Simulation summary

Experimentally, VPd3 (I4/mmm) has a volume of 14.34 Å³/atom (diffraction). Within HISS, L12 VPd3 (remark: not the ground state; doubtful) is found to have a mean atomic volume of 15.4 Å^3/atom.

ordered Na0.5K0.5Se0.5S0.5 (space group P3m1, trigonal) was studied in r²SCAN, where its mean atomic volume equals 29.0 Å^3/atom.

Experimentally, InPO4 (Cmcm) has a volume of 11.75 Å³/atom (diffraction). indium phosphate (InPO4) (space group C222_1, orthorhombic) was studied in SevenNet-0+D3(BJ) (machine-learned potential), where its mean atomic volume equals 15.1 Å^3/atom.

Within r2SCAN-L, ordered Hf0.5Zr0.5Co2 (space group F-43m, cubic) is found to have a mean atomic volume of 13.3 Å^3/atom.

Within PBEsol, Pt2CoAl3 (space group P4/mmm) (+1.5% uniaxial strain along [110]) is found to have a mean atomic volume of 13.3 Å^3/atom.

Experimentally, Cu2ZnSnS4 (I-4) has a volume of 20.02 Å³/atom (293 K, diffraction). CZTS (Cu2ZnSnS4) (space group I-42m, tetragonal) was studied in SevenNet-0 (machine-learned potential), where its mean atomic volume equals 20.4 Å^3/atom.

ScAgTe2 (space group P-3m1, trigonal) was studied in PET-OMAD-S+D3(BJ) (machine-learned potential), where its mean atomic volume equals 23.9 Å^3/atom.

AgC4N3 (space group Ima2) was studied in PET-OMat-S+D3(BJ) (machine-learned potential), where its mean atomic volume equals 15.5 Å^3/atom.

In experiments on GaSe (P63/mmc), the volume is 24.13 Å³/atom (diffraction). Within HSE06+D3(BJ), β-gallium selenide is found to have a mean atomic volume of 23.5 Å^3/atom.

As measured, unstrained SiC (6-layer polytype, P63mc) has a volume of 10.36 Å³/atom (diffraction). Within PBEsol+D3(BJ), 6H-silicon carbide (space group P6_3mc, hexagonal) (-1% biaxial strain in the (10-10) plane) is found to have a mean atomic volume of 10.0 Å^3/atom.

HfMoSn2S8 (space group C2/m, monoclinic) (at 0.5 GPa) was studied in HSE03, where its mean atomic volume equals 22.9 Å^3/atom.

lutetium fluoride (LuF3) (space group Pm-3m, cubic) (started as R-3c) was studied in r²SCAN, where its mean atomic volume equals 19.4 Å^3/atom.